First-principles data

Within HISS, ZrNb₂ in #63 is found to have a density of states within about 0.2 eV of the Fermi level of 0.970 states/eV per atom.

Mg4TiSiO8 in F-43m was studied in PBEsol+DMFT, where its largest lasting moment of a d shell in the paramagnet equals 0.000 μB and its largest instantaneous moment of a d shell equals 1.192 μB.

HfSSe in #156 (-0.8% biaxial strain in the (0001) plane) was studied in rVV10, where its volume equals 23.9 Å³/atom.

Within HSE06, TiNbNi₂Zn₂ in #164 (+2% uniaxial strain along [1-100], other dimensions held) is found to have a calculated band gap of 0.00 eV.

Within MN15-L, chalcopyrite AgAlS₂ is found to have a calculated band gap of 2.82 eV. In experiments on it, the band gap is 3.13 eV (single crystal, room-temperature gap).

KCN in #62 was studied in r2SCAN, where its static dielectric constant equals 2.7. As measured, KCN (Fm-3m) has a static permittivity of 6.15 (298 K, at 2 MHz).

Within PBEsol, Mo₄Al₃Pt in #42 is found to have a density of states within about 0.2 eV of the Fermi level of 0.565 states/eV per atom.

CsNaMgSe₂ in #119 was studied in HSE06, where its lattice constant a equals 4.558 Å, its lattice constant c equals 14.88 Å, its density equals 3.632 g/cm³ and its mean distance to the nearest neighbour equals 2.954 Å.

Ti2TaWC4 in P2/m was studied in HSE06, where its density of states within about 0.2 eV of the Fermi level equals 0.258 states/eV per atom.

Ga2B5N6P in R3m was studied in r2SCAN+SOC, where its density of states within about 0.4 eV of the Fermi level equals 0.032 states/eV per atom.

Within HSEsol, AuLi₂PSe₄ in #121 is found to have a hole mass (harmonic mean over directions) of 0.947 m_e.

AgZnGa₆ in #123 was studied in r2SCAN, where its density of states within about 0.2 eV of the Fermi level equals 0.318 states/eV per atom.

Within r2SCAN, SnSi₃ in #59 is found to have a lowest optical phonon at the zone centre (negative if imaginary) of 75.09 cm⁻¹.

Within mBEEF, Ta₂C in #166 is found to have a density of states within about 0.2 eV of the Fermi level of 0.578 states/eV per atom and a mean Fermi velocity of 3.953 10⁵ m/s.

GdY3O4F4 in Cm was studied in PBEsol, where its formation energy equals -3.92 eV/atom.

LiFeF₆ in #149 was studied in HSE06, where its calculated band gap equals 4.01 eV.

Cd2Ge2AsP2Sb in C2 (on the lattice of Cd2Sn2AsP2Sb) was studied in r2SCAN, where its calculated band gap equals 0.00 eV.

Sr₂AuAs in #166 was studied in HSE06, where its volume equals 33.4 Å³/atom.

Within evGW@r2SCAN, tetragonal scheelite BiVO₄ is found to have a calculated band gap of 4.10 eV.

SnCl₃Br in #31 (at 1.5 GPa) was studied in revM11, where its calculated band gap equals 9.36 eV.

Within PBEsol, Co₄Ni₂Al₅In in #139 is found to have a volume of 12.0 Å³/atom.

Within HSE06+D3, Sc₂H₂FBr₃ in #156 (remark: without LO-TO splitting) is found to have a highest zone-center phonon frequency of 1266 cm-1.

Within HSE06, AlGa₃Sb₂Bi₂ in #42 is found to have a calculated band gap of 0.00 eV.

CaLa₂GeN in #123 was studied in PET-MAD-S 1.6 (machine-learned potential), where its volume equals 24.1 Å³/atom.